Benchmark for Pt5Ga3 (Cmmm)

Volume
- calculated, DFT-PBE: 15.3 Å³/atom
- calculated, PET-MAD-S 1.6 (machine-learned potential): 14.91 Å³/atom
- calculated, DFT (r2SCAN): 14.87 Å³/atom
- calculated, MACE-MPA-0 (machine-learned potential): 15.17 Å³/atom
- lab: 14.74 Å³/atom (diffraction)